Calculated properties

Compound	Space group	System	Method	Remark	Result	measured
A15 Mo3Pt	#223	-	SG4	-	mean atomic volume 15.2 Å³ per atom	volume 15.50 Å³/atom (diffraction)
LaZnSi	#194	-	DFT (r2SCAN)	-	ρλ figure of merit for c-axis transport 21.99 10⁻¹⁶ Ω m²	-
Cs2LiAg3F6	#5	-	PET-MAD-S 1.6 (machine-learned potential)	-	formation energy from the elements -2.04 eV/atom	-
Mg2Cd2Hg2TeS5	#5	uniaxial [010] strain of -3%	DFT (PBEsol)	-	E_strain 1.543 meV atom⁻¹; σ_uniaxial (tensile > 0) -0.607 GPa	-
RhAl7	#123	-	PET-OMat-S (machine-learned potential)	without LO-TO splitting	highest-frequency Γ mode without LO–TO splitting 347 1/cm	-
TaRuPtCu	#47	-	MACE-MPA-0 (machine-learned potential)	-	VRH shear modulus G 100.2 GPa; VRH-averaged elastic modulus E 266.8 GPa; isotropic Poisson ratio (VRH) 0.332; longitudinal wave speed c_L in a polycrystal 5.072 km s⁻¹; isotropic aggregate V_S 2.545 km s⁻¹; Debye temperature derived from elastic moduli 348.4 K	-
LaIr3Pt2	#191	-	hybrid DFT (HSE06)	-	bulk modulus K 230 GPa	-
HfIn6	Fm-3m	-	DFT (r2SCAN)	-	ρ_calc 8.226 g cm⁻³; average distance from each atom to its closest neighbor 3.140 angstrom; a-axis lattice constant 8.881 angstrom; average distance from the Hf site to its 12 nearest neighbors 3.140 angstrom	-
Sr4GeSI2	#10	-	r2SCAN+rVV10	doubtful: the gap is so narrow that the bands may be inverted	directional harmonic mean hole mass ⟨1/m_h*⟩⁻¹ 0.385 m0	-
Cd3MgS3Se	P3m1	-	DFT (PBEsol)	-	lowest Γ-point phonon frequency excluding acoustic modes (imaginary reported as negative) 29.71 1/cm; basal-plane (⊥ c) lattice thermal conductivity at T = 300 K 7.973 W/mK	-
ZrAuGe2	#129	in the ZrCuGe2 lattice	DFT (PBEsol)	-	lowest Γ-point phonon frequency excluding acoustic modes (imaginary reported as negative) 40.32 1/cm	-
Pt5Al	Cmmm	-	GAM	-	formation energy from the elements -0.40 eV/atom	-